Q: What does PBE give for a two-dimensional structure of PbI$_{2}$ (biaxial in-plane strain ε = +2%) (remark: without LO-TO splitting)?
A: The highest phonon wavenumber at q = 0 (without LO–TO splitting) is 109 cm-1.

Task: estimate the PBE result for Al4P2AsSb (Pmm2) (+0.5% uniaxial strain along [100]) (remark: without LO-TO splitting).
Answer: highest phonon wavenumber at q = 0 (without LO–TO splitting) 388 cm-1

As measured, unstrained SnO2 (rutile (cassiterite), P42/mnm) has a highest zone-centre phonon of 773 cm⁻¹ (Raman).
Task: estimate the PET-OMat-S (machine-learned potential) result for rutile SnO$_{2}$ (P4$_{2}$/mnm, tetragonal) (+1.5% (001) biaxial strain) (remark: without LO-TO splitting).
Answer: highest phonon wavenumber at q = 0 (without LO–TO splitting) 679 cm-1

Task: estimate the PBEsol result for MgSeO$_{4}$ (Cmcm, orthorhombic) (constrained to the MgSO$_{4}$ lattice) (remark: without LO-TO splitting).
Answer: highest phonon wavenumber at q = 0 (without LO–TO splitting) 962 cm-1

Q: What does SevenNet-0 (machine-learned potential) give for K$_{2}$Ba$_{3}$Sr$_{3}$ (R3m, rhombohedral) (remark: without LO-TO splitting)?
A: The highest phonon wavenumber at q = 0 (without LO–TO splitting) is 98 cm-1.

In experiments on unstrained C (diamond, Fd-3m), the highest zone-centre phonon is 1332 cm⁻¹ (single crystal, T2g, Raman).
Task: estimate the LDA result for C (R-3m, rhombohedral) (-0.8% (0001) biaxial strain) (remark: without LO-TO splitting).
Answer: highest phonon wavenumber at q = 0 (without LO–TO splitting) 1660 cm-1

Q: What does MACE-MPA-0 (machine-learned potential) give for Ti$_{2}$RuCu (P4/mmm, tetragonal) (remark: without LO-TO splitting)?
A: The highest phonon wavenumber at q = 0 (without LO–TO splitting) is 271 cm-1.

In the lab, unstrained SiO2 (P42/mnm) shows a highest zone-centre phonon of 966.2 cm⁻¹ (Raman).
Task: estimate the PBEsol result for SiO2 (Pbcn) (on the lattice of GeO2) (remark: without LO-TO splitting).
Answer: highest phonon wavenumber at q = 0 (without LO–TO splitting) 706 cm-1

Q: What does PBE give for HfZr$_{4}$O$_{10}$ (I4/m, tetragonal) (+1.5% (100) biaxial strain) (remark: without LO-TO splitting)?
A: The highest phonon wavenumber at q = 0 (without LO–TO splitting) is 626 cm-1.

Experimentally, AlN (F-43m) has a highest zone-centre phonon of 646 cm⁻¹ (film, infrared spectroscopic ellipsometry).
Q: What does LDA give for AlN (-1% (0001) biaxial strain) (remark: without LO-TO splitting)?
A: The highest phonon wavenumber at q = 0 (without LO–TO splitting) is 742 cm-1.

Q: What does GFN1-xTB (tight binding) give for hexagonal close-packed Pd (-1% (10-10) biaxial strain) (remark: without LO-TO splitting)?
A: The highest phonon wavenumber at q = 0 (without LO–TO splitting) is 185 cm-1.

Task: estimate the PBEsol result for TiAl (P-6m2) (-3% biaxial strain in the (0001) plane, other dimensions held) (remark: without LO-TO splitting).
Answer: highest phonon wavenumber at q = 0 (without LO–TO splitting) 363 cm-1

Task: estimate the PBE+D3(BJ) result for MoCrO$_{5}$S (Pm, monoclinic) (-1% (001) biaxial strain) (remark: without LO-TO splitting).
Answer: highest phonon wavenumber at q = 0 (without LO–TO splitting) 1008 cm-1

Task: estimate the SevenNet-l3i5 (machine-learned potential) result for Sc3AlO6 (R32) (remark: without LO-TO splitting).
Answer: highest phonon wavenumber at q = 0 (without LO–TO splitting) 680 cm-1

Q: What does PET-OMAD-S (machine-learned potential) give for Sn$_{4}$S$_{5}$Se$_{3}$ (R3m, rhombohedral) (remark: without LO-TO splitting)?
A: The highest phonon wavenumber at q = 0 (without LO–TO splitting) is 303 cm-1.

Task: estimate the PET-OMat-S (machine-learned potential) result for TiWAs2 (Imm2) (-1% biaxial strain in the (010) plane) (remark: without LO-TO splitting).
Answer: highest phonon wavenumber at q = 0 (without LO–TO splitting) 330 cm-1